First-principles data

rev-vdW-DF2 gives MoSSe [P-3m1] a calculated widest gap near the Fermi level of 0.533 eV and a calculated gap between filled and empty levels of 0.533 eV. In the lab, MoSSe (P3m1) shows an optical gap of 1.68 eV (film, 1 layer, photoluminescence).

PBE+D3(BJ) gives the (11-20) surface of GaAlP2 [P3m1] (5.7 Å film) (remark: doubtful: it includes the strain energy of another functional's geometry) a surface energy of 1.05 J/m².

DFT-r2SCAN gives the PtRu(11-20) surface [P-6m2, No. 187] (6.9 Å slab) a surface energy of 2.46 J/m².

DFT-PBE predicts that Br substituting for O (next to 2 Ta and 1 W) in TaWO4 [Cmmm] (12.5% Br) has a density of states within about 0.4 eV of the Fermi level of 0.387 states/eV per atom.

PET-OMat-S (machine-learned potential) gives a neutral Zn interstitial (Zn_i) in ordered Cd0.5Zn0.5S [P3m1, No. 156] (36-atom supercell, elemental reference states) a defect formation energy of 2.07 eV.

DFT (LDA) gives Mn [Fm-3m] a density of states within about 0.2 eV of the Fermi level of 1.468 states/eV per atom and a mean Fermi velocity of 4.145 10⁵ m/s.

DFT (LDA) predicts that IrV3O8 [P2/m, No. 10] has a density of 6.815 g/cm³, a mean distance to the nearest neighbour of 1.883 Å, a lattice constant a of 4.503 Å, a lattice constant b of 2.840 Å, a lattice constant c of 9.011 Å and a β of the conventional cell of 90.13 °.

DFT-PBEsol gives a neutral vacancy on the Te sublattice (V_Te) (next to 3 Cd and 1 Hg) in ordered Cd0.5Hg0.5Te [P3m1, No. 156] (36-atom host supercell) a mean outward shift of the defect site's first shell of neighbours of -0.648 Å and a largest shift of a host atom of 3.827 Å.

PBE+D3(BJ) gives a freestanding sheet of beta-indium monoselenide (1 ML) a cleavage energy of 0.30 J/m².

PET-OMat-S (machine-learned potential) gives ordered NiGe0.5Si0.5 [P21, No. 4] a shear modulus (Hill average) of 32.73 GPa and a Young's modulus (Hill average) of 91.30 GPa.

PBE+D3(BJ) gives Ge3C [P3m1] a density of states within about 0.2 eV of the Fermi level of 0.191 states/eV per atom and a mean Fermi velocity of 4.697 10⁵ m/s.

LDA (VWN) gives 1T-TiTe2 [P-3m1] a density of states within about 0.2 eV of the Fermi level of 0.487 states/eV per atom and a mean Fermi velocity of 4.494 10⁵ m/s.